Simulation summary

Task: estimate the GGA-PBEsol result for RbGaTe2 (Ama2).
Answer: hole mass (harmonic mean over directions) 0.618 m_e

Q: What does GGA-PBEsol give for CaSiCl6 (R-3)?
A: The hole mass (harmonic mean over directions) is 3.462 m_e.

Task: estimate the r²SCAN result for Mg2ZnHg4Te7 (R3m) (remark: doubtful: the gap is so narrow that the bands may be inverted).
Answer: hole mass (harmonic mean over directions) 0.084 m_e

Task: estimate the r²SCAN result for double perovskite Sr2AlNbO6 (under biaxial strain of +3% in the (001) plane, other dimensions fixed) (remark: doubtful).
Answer: hole mass (harmonic mean over directions) 1.234 m_e

Q: What does mBJ give for LuSiO (R-3m)?
A: The hole mass (harmonic mean over directions) is 0.989 m_e and the median energy of the optical transitions is 4.831 eV.

Task: estimate the vdW-DF-cx result for YSc3In2N6 (Amm2) (under biaxial strain of -3.6% in the (001) plane, other dimensions fixed) (remark: doubtful).
Answer: hole mass (harmonic mean over directions) 0.491 m_e

Task: estimate the GGA-PBEsol result for Mg2Zn4Se5Te (Cm) (under biaxial strain of +1% in the (100) plane).
Answer: hole mass (harmonic mean over directions) 0.314 m_e, energy relative to the unstrained cell 1.467 meV/atom and mean in-plane stress, positive in tension 1.004 GPa

Q: What does r²SCAN give for Cs3MnO4 (I-42m) (remark: doubtful)?
A: The hole mass (harmonic mean over directions) is 3.566 m_e.

Task: estimate the optB88-vdW result for CdBi2S4 (C2/m).
Answer: hole mass (harmonic mean over directions) 0.815 m_e

Q: What does HSE give for C6H12O6Re2S2 (P-1) (at 8 GPa) (remark: doubtful)?
A: The hole mass (harmonic mean over directions) is 3.019 m_e.

Task: estimate the r²SCAN result for chalcopyrite AgGaS2 (I-42d).
Answer: hole mass (harmonic mean over directions) 0.526 m_e, shear modulus (Hill average) 18.94 GPa, Young's modulus (Hill average) 52.09 GPa, elastic constant C11 90.33 GPa and elastic constant C12 62.02 GPa
When AgGaS2 (I-42d) is measured, the shear modulus is 19 GPa, the Young's modulus is 52 GPa, the C11 is 87.9 GPa (chalcopyrite, Brillouin scattering) and the C12 is 58.4 GPa (chalcopyrite, Brillouin scattering).

Q: What does GGA-PBEsol give for LaY2Sc3O9 (Cm) (fixed LaY2Lu3O9 cell)?
A: The hole mass (harmonic mean over directions) is 3.270 m_e.

Q: What does r²SCAN give for MgHg2S3 (Cm) (Cm ordering)?
A: The hole mass (harmonic mean over directions) is 0.287 m_e and the energy relative to the Cc order is 2.137 meV/atom.

Q: What does SCAN give for ordered Hg0.5Zn0.5O (R-3m) (under biaxial strain of -2.4% in the (10-10) plane) (remark: doubtful: a label or description may not fit the structure that was computed)?
A: The hole mass (harmonic mean over directions) is 1.122 m_e.

Q: What does r²SCAN give for Cs2BaCd2S4 (C2/m) (remark: doubtful)?
A: The hole mass (harmonic mean over directions) is 1.672 m_e.

Task: estimate the GLLB-SC result for BeGa2Te4 (I-4).
Answer: hole mass (harmonic mean over directions) 0.279 m_e

Task: estimate the GGA-PBEsol result for BaPbHf2O6 (Fm-3m) (remark: doubtful).
Answer: hole mass (harmonic mean over directions) 1.463 m_e

Q: What does r²SCAN give for BaTi2O5 (C2/m) (at a pressure of 8 GPa)?
A: The hole mass (harmonic mean over directions) is 2.674 m_e.

Q: What does r²SCAN give for Li3VO4 (P2/c) (-1% uniaxial strain along [010])?
A: The hole mass (harmonic mean over directions) is 1.433 m_e, the energy relative to the unstrained cell is 0.613 meV/atom and the uniaxial stress, positive in tension is -1.798 GPa.

Q: What does r2SCAN+D3(BJ) give for C4H6 (C2/m) (remark: doubtful)?
A: The hole mass (harmonic mean over directions) is 1.334 m_e.

Task: estimate the r2SCAN+rVV10 result for Sn2Zn2SeTe3 (P3m1).
Answer: hole mass (harmonic mean over directions) 0.441 m_e

Task: estimate the r²SCAN result for orthorhombic Cu2CdGeS4 (uniaxially strained by +1.6% along [001], zero transverse strain).
Answer: hole mass (harmonic mean over directions) 0.470 m_e, energy relative to the unstrained cell 1.973 meV/atom and uniaxial stress, positive in tension 2.231 GPa

Task: estimate the HSE result for Rb2LaReN4 (I-4) (remark: doubtful).
Answer: hole mass (harmonic mean over directions) 2.327 m_e

Task: estimate the GLLB-SC result for 4H-GaSe (under +4.5% shear between [1-100] and [11-20]).
Answer: hole mass (harmonic mean over directions) 0.322 m_e
Measurements on GaSe (P63mc) find a hole mass of 2.16 m_e (film, 1 layer, in the basal plane, room-temperature ARPES).